First-principles data

## intermetallic NbCrIr6 (P-6m2)
r²SCAN results
calculated VBM–CBM gap: 0.0 eV

## cesium iron palladium bromide (CsFe2PdBr8) (P1)
HSE results
calculated VBM–CBM gap: 1.4 eV

## Ce5Zr2O12 (C2/m)
HSE results
calculated VBM–CBM gap: 0.2 eV

## T′-phase neodymium cuprate
HSE results
remark: 4f levels left out
calculated VBM–CBM gap: 2.3 eV

## AcH3F6 (R3m)
HSE results
calculated VBM–CBM gap: 9.5 eV

## LiYbAlCl6 (P-31c)
HSE results
calculated VBM–CBM gap: 3.4 eV

## strontium calcium rhodium oxide (Sr2CaRhO6) (P21/c)
HSE results
calculated VBM–CBM gap: 1.3 eV

## Cs3Sr2Br5Cl2 (I4/mmm)
HSE results
calculated VBM–CBM gap: 5.5 eV

## intermetallic Ca8Pd3Ag2 (Cmmm)
r²SCAN results
calculated VBM–CBM gap: 0.0 eV

## Ba2CdTeO6 (R-3)
HSE results
calculated VBM–CBM gap: 2.9 eV
experimental value: Ba2CdTeO6 (I4/m): band gap = 3.3 eV (powder, diffuse reflectance)

## C36H34N4O4 (P-1)
HSE results
calculated VBM–CBM gap: 2.0 eV

## intermetallic RhPd2Pt2 (R-3m)
r²SCAN results
calculated VBM–CBM gap: 0.0 eV